DFT results

compound	space group	system	theory	remark	result	experiment
wurtzite-derived Zn3WN4	-	-	HSE06 hybrid DFT	-	theoretical lowest direct bandgap 4.04 eV; theoretical SOC-corrected band gap 3.83 eV; density 7.36 g/cc; energy above the lowest-energy combination of other phases -126 meV/atom	band gap 4.0 eV (powder, diffuse reflectance)
K6TeS2	Immm	-	HSE06 hybrid DFT	-	theoretical lowest direct bandgap 2.92 eV; theoretical SOC-corrected band gap 2.78 eV; density 2.08 g/cc; energy above the lowest-energy combination of other phases 17 meV/atom	-
MgSiB3	P-3m1	-	HSE06 hybrid DFT	-	theoretical lowest direct bandgap 2.32 eV	-
Li-Hf-Pt-Ga compound LiHfPtGa	F-43m	-	HSE06 hybrid DFT	-	theoretical lowest direct bandgap 2.61 eV; theoretical SOC-corrected band gap 1.82 eV	-
layered hexagonal MgMoN2	-	-	r2SCANh	-	theoretical lowest direct bandgap 2.35 eV; theoretical SOC-corrected band gap 1.28 eV; density 6.44 g/cc; energy above the lowest-energy combination of other phases -228 meV/atom	-
Ag2BeSiSe4	I-4	-	HSE06 hybrid DFT	-	theoretical lowest direct bandgap 2.48 eV; theoretical SOC-corrected band gap 2.43 eV	-
Ti3Ta2WO14	P21/m	-	HSE06 hybrid DFT	-	theoretical lowest direct bandgap 3.29 eV; theoretical SOC-corrected band gap 2.50 eV	-
Li8Cd4InSn2SbTe16	Pm	-	HSE06 hybrid DFT	-	theoretical lowest direct bandgap 1.02 eV	-
Sm2Zr2O5S2	I4/mmm	-	HSE06 hybrid DFT	4f levels left out	theoretical lowest direct bandgap 3.37 eV; theoretical SOC-corrected band gap 3.29 eV	-
lithium aluminum niobium oxide (Li7AlNb2O10)	P1	-	HSE06 hybrid DFT	-	theoretical lowest direct bandgap 5.15 eV; theoretical SOC-corrected band gap 4.99 eV	-
La2ZnSiN4	I-4	-	HSE06 hybrid DFT	-	theoretical lowest direct bandgap 3.21 eV; theoretical SOC-corrected band gap 2.98 eV; density 6.39 g/cc; energy above the lowest-energy combination of other phases 172 meV/atom	-
gallium aluminum selenide (GaAl2Se3)	P-31m	-	r2SCAN+rVV10	-	theoretical lowest direct bandgap 1.73 eV	-
silver chromium diselenide	R3m	-	HSE06 hybrid DFT	-	theoretical lowest direct bandgap 1.92 eV; theoretical SOC-corrected band gap 1.10 eV	band gap 0.5 eV (ordered layered phase, single crystal, optical conductivity from reflectivity); AgCrSe2 (R3m): smallest direct gap 0.84 eV (film, 100 nm, optical absorption edge)
stannic sulfide	Fd-3m	-	HSE06 hybrid DFT	-	theoretical lowest direct bandgap 2.17 eV; theoretical SOC-corrected band gap 2.02 eV	SnS2 (P-3m1): smallest direct gap 2.88 eV (optical measurement), band gap 2.1 eV (n-type)
lutetium tungsten oxide (Lu2WO6)	P2/c	nonmagnetic calculation	HSE06 hybrid DFT	-	theoretical lowest direct bandgap 4.81 eV; density 9.70 g/cc	-
bismuth gold oxide (BiAuO2)	Immm	-	r2SCANh	-	theoretical lowest direct bandgap 1.09 eV; density 10.22 g/cc	-